formula	symmetry	case	functional	remark	result	experimental value
InGa2N3	P63mc	+3% uniaxial strain along [11-20], other dimensions held	HSE06@PBE	-	calculated minimum direct band gap 1.489 eV	-
GaAl2N3	Cm	Cm order with 44% unlike pairs	PBE	-	E_rel (reference: Cm ordering, 50% unlike pairs) 0.839 meV/atom	-
MoVS2Se2	P3m1, No. 156	-	r²SCAN	-	net magnetic moment μ 0.15 μ_B/atom	-
ordered Hf0.5Zr0.5O2	P21/c, No. 14	-	r2SCAN+rVV10	doubtful: it includes the strain energy of another functional's geometry	energy relative to the Pmmn phase 28.44 meV/atom	-
CdTe	I4/mmm	-	PBE	doubtful	average DOS within approximately ±0.4 eV of the Fermi level 0.375 states/eV per atom	-
In2PAs	P-4m2	+0.5% biaxial strain in the (001) plane	GW (G0W0 from PBE)	-	calculated minimum direct band gap 0.561 eV	-
ordered Cd0.5Zn0.5Te	P3m1, No. 156	under biaxial strain of +2% in the (0001) plane	GLLB-SC	-	hole eff. mass (directional harmonic avg.) 0.231 m0	-
PtPb4	Ccce, No. 68	constrained to the PtSn4 lattice	LDA	-	calculated E_gap 0.00 eV	unstrained PtPb4 (P4/nbm): band gap 0 eV (a metal, no gap)
MoReS3Te	P3m1	-	r2SCAN+rVV10	-	average DOS within approximately ±0.2 eV of the Fermi level 0.345 states/eV per atom	-
SnGeSiS6	Cc, No. 9	(001) in-plane biaxial strain of -3%, no out-of-plane cell relaxation	PET-OMat-S (machine-learned potential)	-	strain-induced change in total energy 7.596 meV/atom; average in-plane stress (tensile positive) -1.614 GPa	-
Hf2Ta2TiSe10	P3m1, No. 156	under biaxial strain of +1% in the (0001) plane	PBE+D3(BJ)	-	average DOS within approximately ±0.4 eV of the Fermi level 0.359 states/eV per atom; strain-induced change in total energy 1.826 meV/atom; average in-plane stress (tensile positive) 1.343 GPa	-
ordered Sn0.5Ge0.25Si0.25	P-4m2, No. 115	P = 4.5 GPa	PBEsol	-	calculated E_gap 0.17 eV	-